trigonal Cd<sub>7</sub>MgSSe<sub>7</sub> (P3m1, trigonal) by mBJ -> calculated band-gap energy 2.07 eV
trigonal CdAgLaSb<sub>2</sub> (P3m1, trigonal), at a pressure of 1 GPa by HSE06 -> calculated band-gap energy 0.52 eV
orthorhombic Pd<sub>2</sub>V<sub>2</sub>Ta (Fmmm, orthorhombic) by HSE06 -> calculated band-gap energy 0.00 eV
InGaAl2Sb2As2 (Cm), +3.6% uniaxial strain along [010] by PBEsol -> calculated band-gap energy 0.31 eV
cubic PbCo<sub>2</sub>Fe (Fm-3m, cubic) by TM -> calculated band-gap energy 0.00 eV
trigonal Sn<sub>2</sub>S<sub>3</sub>Te (P3m1, trigonal) by HSE06 -> calculated band-gap energy 0.00 eV
tetragonal Mo<sub>5</sub>Lu (P4/mmm, tetragonal), uniaxial [100] strain of +1% by PBEsol+SOC -> calculated band-gap energy 0.00 eV
orthorhombic Mg<sub>5</sub>SSe<sub>4</sub> (Immm, orthorhombic) by B1WC -> calculated band-gap energy 2.79 eV
tetragonal NiHf<sub>4</sub>Si (I422, tetragonal) by PBEsol+DMFT -> calculated band-gap energy 0.00 eV
Si2CGe (P3m1), +2.4% biaxial strain in the (0001) plane by LDA -> calculated band-gap energy 0.00 eV
monoclinic In2AlGaSe4 (Cm, No. 8) by r2SCANh -> calculated band-gap energy 1.43 eV
In5GaAsPSb4 (Cm), +0.5% uniaxial strain along [100] by LDA -> calculated band-gap energy 0.00 eV
monoclinic Cs<sub>2</sub>Ge<sub>2</sub>BrCl<sub>5</sub> (Cm, monoclinic) by HSE06 -> calculated band-gap energy 3.58 eV
MgCdSi2P4 (I-4) by HSE06 -> calculated band-gap energy 2.13 eV
hexagonal SrLiP (P-6m2, hexagonal), (11-20)-plane biaxial strain: -2.4% by HSE06 -> calculated band-gap energy 1.41 eV
trigonal InLaSi<sub>2</sub> (P-3m1, trigonal), (11-20)-plane biaxial strain: -3% by r2SCAN -> calculated band-gap energy 0.00 eV
orthorhombic AlCu (Pnma, orthorhombic) by r2SCAN -> calculated band-gap energy 0.00 eV; vs measured: AlCu (C2/m): band gap = 0 eV (metallic, no gap)
monoclinic Ti<sub>2</sub>NbHfC<sub>4</sub> (P2/m, monoclinic) by HSE06 -> calculated band-gap energy 0.00 eV
Sc2InSe (R-3m) by HSE06 -> calculated band-gap energy 0.00 eV
monoclinic Cd<sub>4</sub>ZnBeS<sub>6</sub> (Cm, monoclinic) by PBEsol -> calculated band-gap energy 1.63 eV
zircon-type ScVO4 (I41/amd), at 6 GPa by PBEsol -> calculated band-gap energy 2.65 eV; vs measured: ScVO4 (I41/amd) at ambient pressure: optical gap = 3.49 eV (77 K, lowest band of the luminescence excitation spectrum)
B3 aluminium phosphide, (111)-plane biaxial strain: +3% by HSE06 -> calculated band-gap energy 2.13 eV; vs measured: unstrained AlP (F-43m): band gap = 2.45 eV (300 K, indirect absorption edge)
WReTe4 (R3m) by LDA -> calculated band-gap energy 0.00 eV
tetragonal ditungsten boride (I4/mcm, tetragonal), +1.5% biaxial strain parallel to (110), zero out-of-plane strain by WC -> calculated band-gap energy 0.00 eV; vs measured: unstrained W2B (I4/mcm): band gap = 0 eV (a metal, no gap)
rhombohedral SnCdPb<sub>2</sub>Se<sub>4</sub> (R3m, rhombohedral) by HSE06 -> calculated band-gap energy 0.57 eV
Sr3BaO4 (Pm-3m) by sX-LDA -> calculated band-gap energy 3.65 eV
orthorhombic RbCsSe<sub>2</sub> (Pmc2<sub>1</sub>, orthorhombic) by r2SCAN -> calculated band-gap energy 1.59 eV
tetragonal Sn<sub>2</sub>YMg (P4/mmm, tetragonal) by r2SCAN+SOC -> calculated band-gap energy 0.00 eV
rhombohedral PtRbCsH<sub>2</sub> (R3m, rhombohedral) by r2SCAN -> calculated band-gap energy 2.54 eV
tetragonal TiLi<sub>2</sub>MgSe<sub>4</sub> (I-4, tetragonal) by HSE06 -> calculated band-gap energy 2.94 eV
boric oxide-II by rMGGAC -> calculated band-gap energy 9.79 eV; vs measured: B2O3 (α, hexagonal, P3121): band gap = 9.0 eV
tetragonal Hg<sub>2</sub>AgBSe<sub>4</sub> (I-4, tetragonal), (001)-plane biaxial strain: -1.6% by LC-ωPBE -> calculated band-gap energy 5.12 eV